Calculated properties

According to DFT-PBEsol, the (310) surface of Rb3Hg4Bi2 in C2/m has a surface energy of 0.3 J/m2.

At the DFT-r2SCAN level, MgAlCrS4 in Imma shows a magnetic moment of 0.0 μB/atom.

According to PBEsol+DMFT at 600 K with a fixed double counting, paramagnetic, CoCu8 in P-3m1 (double counting: fixed, bands: pbesol, kelvin: 600) has a paramagnet's gap by DMFT of 0.0 eV, a mass enhancement by DMFT of 2.09, an electronic heat capacity coefficient γ by DMFT, per formula unit of 32.0 mJ/(mol K²), a paramagnet's largest lasting local moment along one axis by DMFT of 0.93 μB and a largest instantaneous local moment along one axis by DMFT of 1.63 μB.

According to DFT-PBEsol, rhombohedral MgTi₄Co₅ in #166 has a largest atomic moment of 0.77 μB, a magnetisation of 0.24 T, a size of the spin polarisation at Fermi level of 32 % and a lead of parallel spins over the best other order of 5 meV per magnetic atom.

At the DFT-r2SCAN level, orthorhombic BaPdS₂ in #63 (remark: the crystal is unstable) shows an energy to give off solid S of 0.82 eV per S atom.

At the DFT-HSE06 level, monoclinic LiYO2 in P21/c shows a magnetic moment of 0.0 μB/atom.

At the DFT-r2SCAN level, rhombohedral KCu₄Sb₂ in #166 shows a density of 6.17 g/cm³, an energy above competing phases of 6 meV/atom, a cohesive energy of 3.24 eV/atom and a states at Fermi level of 0.24 per eV per atom.

At the r²SCAN+U level, orthorhombic CsNiInF₆ in #74 shows a largest atomic moment of 1.74 μB, a magnetisation of 0.00 T and a lead of parallel spins over the best other order of -13 meV per magnetic atom.

At the DFT-r2SCAN level, a (111) slab of cubic Co₅GaS₈ in #216 shows a surface energy of 0.9 J/m2.

According to DFT-r2SCAN, a (116) slab of tetragonal Ba₂TeF₂ in #139 has a surface energy of 0.5 J/m2.

According to r²SCANh, monoclinic Li₄Ni₃V₃Sb₂O₁₆ in #8 has a band gap by r2SCANh of 0.89 eV and an excess of the least direct gap over the band gap by r2SCANh of 0.65 eV.

At the DFT-r2SCAN level, a (152) slab of orthorhombic ordered Ga₀.₂Al₀.₈Sb in #44 shows a surface energy of 0.6 J/m2.

At the DFT-r2SCAN level, B2 lead monosulfide shows a volume of 24 Å³/atom. In experiments on PbS (Fm-3m), the volume is 25.98 Å³/atom (200 K, diffraction).

At the DFT-HSE06 level, dolomite-type SrSn(BO₃)₂ in #148 shows a computed least direct gap of 6.29 eV and a computed band gap with spin-orbit coupling of 5.76 eV.

At the DFT-HSE06 level, orthorhombic indium sesquitelluride (In₂Te₃) in #44 shows a computed least direct gap of 0.98 eV. Measurements on In2Te3 (F-43m) find a smallest direct gap of 1.14 eV (298 K).

At the DFT-r2SCAN level, NaNpO4 in Cmmm shows a volume of 14 Å³/atom.

According to DFT-r2SCAN, TlSe-type thallium indium sulfide has a density of 6.09 g/cm³ and a cohesive energy of 3.28 eV/atom.

At the AFQMC on cohesion (with the RPA's size correction) level, Tl3AlF6 in R-3 shows a cohesive energy by AFQMC of 4.27 eV per atom and a share of the cohesive energy that comes from correlation of 32 %.

According to DFT-r2SCAN, cubic VCo in #221 has a density of 7.58 g/cm³, an energy above competing phases of -52 meV/atom, a cohesive energy of 4.83 eV/atom and a states at Fermi level of 0.42 per eV per atom.

At the r²SCAN+rVV10 level, cubic Mg₆SiO₈ in #225 shows a density of 3.52 g/cm³, an energy above competing phases of 43 meV/atom and a cohesive energy of 5.60 eV/atom.

According to DFT-r2SCAN, alpha-diboron trioxide in #152 has a shear modulus of 50 GPa and a Young's modulus of 114 GPa. In experiments on B2O3 (amorphous), the shear modulus is 6.4 GPa (solid-like (unrelaxed) modulus of the glass). In experiments on B2O3 (amorphous, glass), the Young's modulus is 17.4 GPa (ultrasonic).

At the DFT-r2SCAN level, GdNi3Al9 in R32 shows a shear modulus of 85 GPa and a Young's modulus of 204 GPa.

At the DFT-HSE06 level, chalcopyrite cadmium germanium diarsenide shows a computed least direct gap of 0.44 eV, a density of 5.49 g/cm³ and an energy above competing phases of -24 meV/atom. In experiments on CdGeAs2 (I-42d), the band gap is 0.53 eV and the density is 5.6 g/cm³ (chalcopyrite, pycnometric).

According to DFT-r2SCAN, tetragonal Sc₂Co in #140 has a formation energy of -0.1 eV/atom. Experiment gives it a formation enthalpy of -80.2 kJ/mol, or -0.277 eV per atom (give or take 0.02, by direct synthesis calorimetry).